Y3InC (Pm-3m), neutral Y-on-In antisite, 35-atom cell; r2SCAN (remark: doubtful: the moment doesn't fit the electron count, so bands are partly filled on this k-mesh); calculated gap between filled and empty levels: 0.000 eV
InGa2P3 (Imm2, #44), (010) facet, 11.8 Å film; PBE (remark: doubtful: it includes the strain energy of another functional's geometry); surface energy: 0.7 J/m2
Mg3Zn2CdS3Se3 (P31m, #157); r²SCAN+D3(BJ)-ATM; shear modulus (Hill average): 21.24 GPa; Young's modulus (Hill average): 57.13 GPa; highest zone-centre vibration of the computed cell: 348.9 cm⁻¹; energy of mixing from MgZnSSe and MgCdSSe in the P3m1 structure: -5.271 meV/atom; Poisson's ratio (Hill average): 0.345; longitudinal speed of sound in a polycrystal: 4.836 km/s
Ca3CTe (Pm-3m, #221); PBE; lattice constant a: 5.023 Å
SnPtS4 (P2/m, #10), nanosheet, 2 layers; PBE+D3(BJ); ionization potential: 6.1 eV
Hf2ZrS4Te2, neutral Te-on-Hf antisite in a sheet, 36-atom cell; PBEsol; electron affinity: 5.0 eV
Rb2Bi3 (Fmmm), neutral Rb vacancy (8-fold site), 30-atom cell, Bi-rich; SevenNet-l3i5 (machine-learned potential) (remark: doubtful: it relaxed to a cell whose proportions differ from the given one's by over 8%); formation energy: 0.4 eV
CdHg4S5 (I-4m2); PBE; volume: 27 Å³/atom
SrAgNiAs2 (I-4m2, #119); PBEsol; lowest optical phonon at the zone centre (negative if imaginary): 35.34 cm⁻¹
rock-salt RbBr (Fm-3m), (110) surface, 14.9 Å film; PBE; electron affinity: 1.8 eV
Li2AgSn (Fm-3m, #225); PET-OMat-S (machine-learned potential); volume: 17 Å³/atom [experimental value: volume 17.68 Å³/atom (diffraction)]
Cd4Mg3ZnSe3Te5 (Pm); r2SCAN; hole mass (harmonic mean over directions): 0.386 m_e; energy of mixing from Cd4Zn4Se3Te5 and Cd4Mg4Se3Te5 in the Pm structure: 8.001 meV/atom
Cu2HfP2 (P-3m1, #164), (0001) facet, 18.2 Å film; PBEsol; density of states within about 0.2 eV of the Fermi level: 0.150 states/eV per atom
Ag2S (Cmcm), (100) surface, 9.3 Å film; PBEsol; electron affinity: 4.2 eV [experimental value: Ag2S (P21/c): electron affinity 3.66 eV]
Y2ScAlN4 (R-3m), neutral Y-on-Sc antisite, 32-atom cell; LDA; calculated gap between filled and empty levels: 0.105 eV
Ga2NAs (R3m), S substituting for N, 1 in 7; MS2; density of states within about 0.4 eV of the Fermi level: 0.111 states/eV per atom
Mg2Cd2SeTe3 (C2, #5); r2SCAN; lattice constant a: 14.29 Å; lattice constant b: 6.388 Å; lattice constant c: 6.392 Å
RuCoNi (P3m1, #156); r²SCAN+rVV10; density of states within about 0.4 eV of the Fermi level: 1.171 states/eV per atom; spin polarisation near the Fermi level: -25.45 %; largest spin moment on one atom: 1.965 μB
InAlPAs (P3m1); HSE06; calculated band gap: 1.4 eV
FeI2 (P-3m1, #164); LDA; magnetic moment: 1.3 μB/atom
Ag2NiSn (P4/nmm, #129), (100) facet, 8.4 Å film; WC (remark: doubtful: it includes the strain energy of another functional's geometry); surface energy: 1.1 J/m2
In5Al3P7As (Cm, #8), Pb substituting for In (site 1 of 4), 20% Pb; PBEsol; calculated widest gap near the Fermi level: 0.275 eV; calculated gap between filled and empty levels: 0.000 eV
GeSiO4 (Cmmm, #65), (010) facet, 9.2 Å film; HSE06@PBE; calculated band gap: 3.8 eV
Ag6AlBi (Pmm2), Si substituting for Al, 1 in 4; PBEsol (remark: doubtful: it includes the strain energy of another functional's geometry); substitution energy: 0.9 eV
SnGeSi2O8 (Cmm2, #35); PBEsol+D3; formation energy: -2.2 eV/atom
HfSnS3Se (P3m1, #156), Cl substituting for S (site 2 of 3), 1 in 12; vdW-DF-cx (remark: doubtful); net spin moment of the cell: 0.334 μB; largest spin moment on one atom: 0.067 μB
beta-Sn3N4, (0001) facet, 6.9 Å film; HSE06; calculated smallest direct gap: 1.204 eV [experimental value: bulk Sn3N4 (γ, spinel, Fd-3m): band gap 1.55 eV]
CdZnSSe (R3m), (11-20) surface, 12.0 Å film; HSE06@PBE; calculated band gap: 2.4 eV [experimental value: Cd0.5Zn0.5S0.5Se0.5 (wurtzite, P63mc): band gap 2.45 eV (film, 300 K, optical transmission)]
Cd2SnO4 (Pbam), (010) surface, 9.9 Å film; PBEsol; surface energy: 0.9 J/m2
Hf5ZrN6 (P-6m2); r2SCAN; density of states within about 0.4 eV of the Fermi level: 0.233 states/eV per atom
CuAlCr4S8 (I-4m2, #119), Ni substituting for Cr, 1 in 8; LDA; calculated gap between filled and empty levels: 0.000 eV
CaZrTe3 (Pnma, #62); HSE06; calculated band gap: 0.4 eV